{"formula": "CdSn3O4", "sg": "Pmm2", "xc": "DFT (r2SCAN)", "theoretical VBM–CBM gap [eV]": 0.00}
{"formula": "Pb₄SSe₃", "sg": "Pmm2, orthorhombic", "xc": "DFT-LDA", "remark": "doubtful: the gap is so narrow that the bands may be inverted", "electron band mass [m₀]": 0.12}
{"formula": "GaInO3", "sg": "P63/mmc", "xc": "DFT (r2SCAN)", "ΔEf [eV per atom]": -1.97}
{"formula": "magnesium cadmium mercury oxide Mg₂CdHg₃O₆", "sg": "R3, rhombohedral", "case": "-1% biaxial strain parallel to (0001)", "xc": "HSE06+D3(BJ)", "theoretical VBM–CBM gap [eV]": 0.76}
{"formula": "MgTiO3", "sg": "P4mm", "xc": "MACE-MPA-0 (machine-learned potential)", "ΔEf [eV per atom]": -2.89, "observed": "MgTiO3 (geikielite, rhombohedral, R-3): formation enthalpy = -1573 kJ/mol (298 K)"}
{"formula": "kyanite (Al2SiO5)", "sg": "P-1", "xc": "PBE+D3", "ΔEf [eV per atom]": -2.95, "observed": "formation enthalpy = -2593.7 kJ/mol (kyanite, 298 K)"}
{"formula": "λ-MnO₂", "xc": "CHGNet 0.3.0 (machine-learned potential)", "remark": "not the ground state", "volume per atom [Å3/atom]": 11.8, "observed": "MnO2 (P42/mnm): volume = 9.25 Å³/atom (diffraction)"}
{"formula": "Fe-Ga-Bi compound Fe₃GaBi", "sg": "R3̄m, rhombohedral", "case": "+0.8% biaxial strain parallel to (0001)", "xc": "DFT (PBEsol)", "magnetization M [μB per atom]": 1.27}
{"formula": "gadolinium oxide Gd₂O₃", "sg": "P3̄m1, trigonal", "case": "constrained to the Y₂O₃ lattice", "xc": "PBE0", "theoretical VBM–CBM gap [eV]": 6.36, "observed": "unstrained Gd2O3 (bixbyite, Ia-3): band gap = 5.3 eV"}
{"formula": "B2 KBr", "xc": "HSE06@PBE", "theoretical VBM–CBM gap [eV]": 5.11, "observed": "KBr (rock salt, Fm-3m): band gap = 7.4 eV (mostly low-temperature values)"}
{"formula": "copper gallium iodide CuGaI₄", "sg": "I4̄, tetragonal", "case": "+0.75% biaxial strain parallel to (001)", "xc": "DFT (PBE)", "volume per atom [Å3/atom]": 42.3, "observed": "unstrained CuGaI4 (I-4): volume = 35.91 Å³/atom (diffraction)"}
{"formula": "PbMg₅SeTe₅", "sg": "P3m1, trigonal", "xc": "DFT (PBE)", "density ρ [g/cm³]": 4.131, "mean NN distance [angstrom]": 2.786, "a-axis length [angstrom]": 4.571, "lattice constant c [angstrom]": 23.23, "average nearest-neighbor distance at the 4-coordinate Mg site [angstrom]": 2.784}
{"formula": "LiTaO3", "sg": "Pnma", "xc": "SevenNet-0 (machine-learned potential)", "ΔEf [eV per atom]": -2.63, "observed": "LiTaO3 (hexagonal, R3c): formation enthalpy = -1419.2 kJ/mol, or -2.9418 eV/atom (298 K)"}
{"formula": "barium gallium oxide BaGa₂O₄", "sg": "Cc, monoclinic", "xc": "DFT-LDA", "electron band mass [m₀]": 0.36}
{"formula": "strontium manganese iron oxide Sr₄MnFeO₆", "sg": "Cc, monoclinic", "xc": "PBE+U", "magnetization M [μB per atom]": 0.08}
{"formula": "NbMoReWS₈", "sg": "Pmm2, orthorhombic", "xc": "r2SCAN+rVV10", "electronic density of states near the Fermi level (within about 0.4 eV) [states/eV per atom]": 0.331}
{"formula": "zirconium titanium oxide ZrTiO₄", "sg": "P2₁, monoclinic", "xc": "hybrid DFT (HSE06)", "theoretical Eg (direct) [eV]": 4.168, "observed": "ZrTiO4 (alloy, Pbcn): band gap = 3.65 eV (diffuse reflectance at room temperature)"}
{"formula": "ScInO3", "sg": "R32", "case": "+3% biaxial strain in the (0001) plane, other dimensions held", "xc": "hybrid DFT (HSE06)", "theoretical Eg (direct) [eV]": 4.258}
{"formula": "ytterbium magnesium antimonide YbMg₂Sb₂", "sg": "P3̄m1, trigonal", "xc": "DFT (PBEsol)", "remark": "doubtful", "ΔEf [eV per atom]": -0.73}
{"formula": "Ag₂As₂S₃Te₃", "sg": "Cm, monoclinic", "xc": "MACE-MPA-0 (machine-learned potential)", "lowest q = 0 optical phonon frequency ν_opt (minus sign if imaginary) [cm⁻¹]": 13.09}
{"formula": "Ba3Ca3InBiO2", "sg": "P-4m2", "xc": "DFT (r2SCAN)", "theoretical VBM–CBM gap [eV]": 0.00}
{"formula": "tantalum niobium phosphide TaNb₄P₅", "sg": "P6̄m2, hexagonal", "case": "+1% biaxial strain parallel to (0001)", "xc": "DFT (PBEsol)", "strain energy per atom [meV atom⁻¹]": 2.345, "avg. in-plane stress (+ = tension) [GPa]": 2.436}
{"formula": "hafnium titanium silicide HfTi₇Si₈", "sg": "Pmmm, orthorhombic", "xc": "vdW-DF2", "electronic density of states near the Fermi level (within about 0.4 eV) [states/eV per atom]": 0.668}
{"formula": "NbSSe", "case": "sheet", "xc": "DFT (PBE)", "electronic density of states near the Fermi level (within about 0.2 eV) [states/eV per atom]": 0.793}